Computed values

SnZrBa2O6 (P4/mmm, tetragonal), +2.4% isotropic strain within the (110) plane by PBEsol => theoretical smallest valence-to-conduction band gap at the same k-point 3.227 eV; vs observed: unstrained BaZr0.5Sn0.5O3 (alloy, Pm-3m): band gap = 4.2 eV (UV-vis diffuse reflectance at room temperature)
SnGeO4 (Pmn21), -1.6% biaxial strain in the (001) plane by PBE => maximum distance from Sn to its first-shell neighbors 2.107 Å, strain component in the direction normal to (001) 1.935 %
Sr2HfTiO6 (Amm2) by r2SCAN (remark: doubtful) => reciprocal of the direction-averaged inverse hole effective mass 1.361 m_0
ordered Ga0.75Al0.25P0.5As0.5 (Cm, monoclinic), ε_[001] = +1.5%, uniaxial by PBE (remark: without LO-TO splitting) => ω_max(Γ) 414 cm^-1
ordered AlSb0.75P0.25 (P-43m, cubic), using the Ga4Sb3P cell parameters by r2SCAN => Voigt–Reuss–Hill shear modulus 35.64 GPa, Hill-averaged Young's modulus 90.90 GPa, stiffness matrix element C11 100.6 GPa, stiffness matrix element C12 50.83 GPa, stiffness matrix element C44 45.37 GPa
Hf2N2Se (P-3m1, trigonal), using the Hf2N2S cell parameters by PBEsol => m_e* 0.42 m_0
MnHfSi2 (Pmn21, orthorhombic) by PW91 => net spin moment 0.25 μ_B/atom
NbP (I41md, tetragonal) by optB88-vdW => stiffness matrix element C44 90.28 GPa, ν (Hill average) 0.268, polycrystalline longitudinal sound velocity 7.088 km s⁻¹, polycrystalline transverse sound velocity 3.991 km s⁻¹, Debye temperature derived from elastic moduli 521.9 K; vs observed: C44 = 109 GPa (tetragonal non-centrosymmetric, single crystal, 77 K, ultrasound pulse-echo)